The neutral point defect Bᵢ in boron nitride (BN) (P6̄m2, #187) (48-atom cell) was studied in r²SCAN (remark: doubtful), where its calculated width of the largest electronic gap close to E_F equals 1.378 eV. Experimentally, undoped BN (P-6m2) has an optical gap of 6.04 eV (deep-UV cryogenic micro-photoluminescence of the exciton). the Si₂CGe (112̄0) surface (R3m, #160) (10.0 Å film) was studied in revPBE+D3(BJ) (remark: doubtful: it includes the strain energy of another functional's geometry), where its specific surface energy equals 0.82 J m⁻². Within HSE06@PBE, Ba₄HfSnPb₂O₁₂ (I4/mmm, #139) is found to have a calculated bandgap energy of 1.55 eV. Within r2SCAN+D3(BJ), KLiTe (P4/nmm, #129) (under +1.5% of biaxial strain in the (001) plane) is found to have a calculated width of the largest electronic gap close to E_F of 3.213 eV and a calculated energy separation between the highest filled and lowest empty states of 3.213 eV. Within PBE+D3(BJ), a neutral Zn-on-Hg antisite in Hg2ZnTe3 (C2) (24-atom cell) is found to have a calculated width of the largest electronic gap close to E_F of 0.342 eV and a calculated energy separation between the highest filled and lowest empty states of 0.342 eV. The (100) surface of stishovite (silicon(IV) oxide) (P4₂/mnm, #136) (4.2 Å film) was studied in GGA-PBE, where its specific surface energy equals 0.93 J m⁻². Experiment gives SiO2 (phase not stated) a mean surface energy of 0.2577 J/m² (powder, filler surface in air, sum of dispersion and polar components, gravimetric wetting measurement). the ordered In₀.₄Ga₀.₆P (112̄0) surface (R3m, #160) (5.9 Å film) was studied in GGA-PBEsol, where its E_vac − E_CBM equals 4.90 eV. Hf3TiAuZn (Cm) was studied in PET-OMat-S (machine-learned potential), where its bulk modulus equals 115 GPa.